PET-MAD-S 1.6 (machine-learned potential) gives triclinic ZnInGaSe2STe (P1, no. 1) a mean atomic volume of 27 Å³/atom. r²SCANh gives AgZn2InO4 (I-42m) (-3% uniaxial strain along [110]) a mean atomic volume of 14 Å³/atom. r2SCAN gives InGaAl2N4 (Amm2) a longest center-to-vertex distance in the In coordination polyhedron of 2.115 Å. PBEsol+DMFT predicts that trigonal ZrMo2S8 (P-3m1, no. 164) has a calculated energy band gap of 0.7 eV. HSE06 gives wolframite indium tantalate (P2/c, no. 13) a calculated direct gap Eg,dir of 5.486 eV. r2SCAN gives In5P2As2Sb (R3m) a mean atomic volume of 29 Å³/atom. r2SCAN predicts that orthorhombic Ga3Al2N5 (Imm2, no. 44) has a lattice parameter along the a axis of 3.146 Å, a b lattice parameter of 15.73 Å, a c-axis length of 4.440 Å, a calculated density of 5.036 g cm⁻³, a mean nearest-neighbour distance of 1.905 Å and a Ga–neighbour distance averaged over the 4 closest atoms of 1.949 Å. HSE12 gives C15 TiCo2 a mean atomic volume of 12 Å³/atom. Measurements on it find a volume of 12.55 Å³/atom (diffraction).